Calculated properties

When the (100) surface of NbNO (I41md) (3.9 Å film) is calculated with PBEsol, the calculated electronic band gap is 1.85 eV. In the lab, NbNO (P21/c) shows a band gap of 2.3 eV (film, 40 nm, (100) face, absorption edge from transmittance and reflectance). When the (100) surface plane of monoclinic Ge2MoSi2Ta (C2/m) (12.2 Å film) is calculated with PBEsol, the nearest-neighbor distance averaged over all atoms is 2.613 Å, the slab thickness between the outermost nuclei is 10.81 Å and the minimum interatomic distance is 2.523 Å. We ran PBEsol on a neutral Ba vacancy (site 2 of 2) in Ba3ZrTi2O9 (Cmm2) (30-atom cell, from the pure elements) and found that its E_f is 8.92 eV. When the (11-20) surface plane of trigonal AsBInP (P3m1) (3.7 Å film) is calculated with PBEsol, the valence band maximum below the vacuum level is 5.39 eV. We ran PBE on the (110) surface plane of fcc copper (14.2 Å film) and found that its nearest-neighbor distance averaged over all atoms is 2.529 Å, its slab thickness between the outermost nuclei is 12.66 Å and its minimum interatomic distance is 2.496 Å. When a v_Si^{0} center (site 3 of 4) in trigonal C3Ge2Si4Sn (P3m1) (30-atom cell, from the pure elements) is calculated with PET-OMAD-S (machine-learned potential), the E_f is 2.98 eV. We ran PBE+rVV10L on the (001) surface plane of A15 tantalum (5.9 Å film) (remark: doubtful: it includes the strain energy of another functional's geometry) and found that its surface energy γ is 3.01 J/m2. In the lab, Ta (bcc, Im-3m) shows a mean surface energy of 2.8 J/m². We ran r2SCAN+D3(BJ) on the (010) surface of In3AlGa2P3As3 (Cm) (12.2 Å film) and found that its valence band maximum below the vacuum level is 5.27 eV. We ran SevenNet-0 (machine-learned potential) on monoclinic Cu5Mn (P2/m) and found that its formation enthalpy is 0.09 eV atom⁻¹. We ran PBEsol on the (10-10) surface of NiAs-type NiBi (P63/mmc) (14.2 Å film) (remark: doubtful: the k-mesh, or the interpolation on it, may be too coarse) and found that its electronic DOS in a window of about ±0.2 eV centered on the Fermi energy is 0.732 states/eV per atom. When a neutral H interstitial in A-type Y2O3 (P-3m1) (under +1% of biaxial strain in the (0001) plane, 30-atom cell, O-rich) is calculated with SevenNet-0 (machine-learned potential), the E_f is 1.14 eV. We ran MACE-MPA-0+D3(BJ) (machine-learned potential) on a 2D sheet of 3R-molybdenum disulphide (2 layers) and found that its cleavage energy Ecl is 0.62 J/m2. We ran PBEsol on the (100) surface plane of orthorhombic ruthenium diselenide (Pnnm) (4.9 Å film) (remark: doubtful: it includes the strain energy of another functional's geometry) and found that its surface energy γ is 1.84 J/m2. When triclinic Al2As3Ga4P3 (P1) is calculated with PBEsol+D3 (remark: doubtful), the electron effective mass m* is 0.35 m0. When an O_N center in tetragonal Mg6N2PSb (P4/mmm) (25% O) is calculated with PBEsol, the length of lattice vector a is 4.264 Å, the lattice parameter c is 8.510 Å, the average of the 6 shortest interatomic distances from the doping site is 2.161 Å and the relative change in volume per atom is 1.032 %. When a v_Cu^{0} center (6-fold site) in tetragonal Ba2Cu3O8Y (P4/mmm) (28-atom cell) is calculated with LDA, the electronic DOS in a window of about ±0.4 eV centered on the Fermi energy is 0.687 states/eV per atom. We ran SevenNet-l3i5 (machine-learned potential) on a neutral In vacancy (next to 3 P and 1 Sb) in In3Al3P2Sb4 (P3m1) (36-atom cell, from the pure elements) and found that its E_f is 2.27 eV. We ran PBEsol on Ga substituting for Si in Mg2GeSiN4 (P21) (1 in 4) and found that its cell spin magnetic moment is 0.940 Bohr magnetons and its maximum local spin moment is 0.138 Bohr magnetons. We ran HSE06@PBE on a Sn_Mg^{0} center (site 1 of 2) in tetragonal Mg2N4SiSn (I-4) (32-atom cell) and found that its calculated largest eigenvalue gap in the neighborhood of the Fermi level is 2.170 eV and its calculated ε(lowest unoccupied) − ε(highest occupied) is 0.634 eV. When the (111) surface plane of NaTl-type LiZn (14.0 Å film) is calculated with PBEsol, the nearest-neighbor distance averaged over all atoms is 2.570 Å, the slab thickness between the outermost nuclei is 12.66 Å and the minimum interatomic distance is 2.514 Å. We ran PBEsol on the (110) surface plane of orthorhombic PdSn4 (Ccce) (8.4 Å film) and found that its surface energy γ is 0.66 J/m2. When rhombohedral BiSbSe3 (R3m) is calculated with MACE-MPA-0+D3(BJ) (machine-learned potential), the modulus of rigidity (Hill average) is 16.29 GPa, the aggregate Young's modulus Y (VRH) is 42.43 GPa, the C11 is 70.58 GPa, the C12 is 27.46 GPa, the C13 is 25.47 GPa and the C33 is 39.03 GPa. When a neutral Cl interstitial in CdCl2 (R-3m) (48-atom cell) is calculated with r2SCAN+D3(BJ)-ATM, the cell spin magnetic moment is 1 Bohr magnetons and the maximum local spin moment is 0.449 Bohr magnetons. When orthorhombic NiO8Ta2Ti (Imm2) is calculated with PBE, the calculated largest eigenvalue gap in the neighborhood of the Fermi level is 0.784 eV and the calculated ε(lowest unoccupied) − ε(highest occupied) is 0.784 eV.